Rb2CrF6 (Fm-3m): theory against experiment

Lattice constant a
- calculated, r2SCAN: 8.481 Å
- calculated, PBEsol: 8.468 Å
- measured: 8.523 Å (diffraction)
- measured: 8.51 Å (cubic)
- measured: 8.506 Å (cubic)

Volume
- calculated, MACE-MPA-0 (machine-learned potential): 20.58 Å³/atom
- calculated, PBE: 17.89 Å³/atom
- calculated, revTPSS: 18.02 Å³/atom
- calculated, PBEsol: 16.87 Å³/atom
- calculated, LAK: 16.37 Å³/atom
- calculated, r2SCAN+U: 17 Å³/atom
- measured: 17.20 Å³/atom (diffraction)